Se3TaTeW (P3m1, no. 156)
functional: rSCAN
density of states within about 0.2 eV of the Fermi level: 0.490 states/eV per atom

Lu2ZnSb (Amm2)
functional: DFT-LDA
density of states within about 0.2 eV of the Fermi level: 0.619 states/eV per atom
mean Fermi velocity: 3.758 10⁵ m/s

AuLaPd4 (Cmmm, no. 65)
functional: r²SCAN+SOC
density of states within about 0.2 eV of the Fermi level: 0.483 states/eV per atom

Fe2Ni3 (I4/mmm, no. 139)
functional: AM05
density of states within about 0.2 eV of the Fermi level: 0.757 states/eV per atom
spin polarisation near the Fermi level: -53.61 %
largest spin moment on one atom: 2.625 μB

L10 CoPt (P4/mmm)
functional: revTPSS
density of states within about 0.2 eV of the Fermi level: 0.925 states/eV per atom
mean Fermi velocity: 4.263 10⁵ m/s
spin polarisation near the Fermi level: -58.55 %
largest spin moment on one atom: 1.915 μB
lab value: ordered moment 1.7 μB (for Co, on a powder)

PrFe2 (Fd-3m)
functional: HSE
remark: doubtful: the run may have ended in a false, metastable or unconverged electronic or spin state
density of states within about 0.2 eV of the Fermi level: 0.889 states/eV per atom
spin polarisation near the Fermi level: -54.09 %
largest spin moment on one atom: 2.700 μB

Al4N2PSb (Cm, no. 8)
functional: N12
density of states within about 0.2 eV of the Fermi level: 0.276 states/eV per atom

InPdRhY (F-43m, no. 216)
functional: WC
density of states within about 0.2 eV of the Fermi level: 0.680 states/eV per atom
mean Fermi velocity: 4.803 10⁵ m/s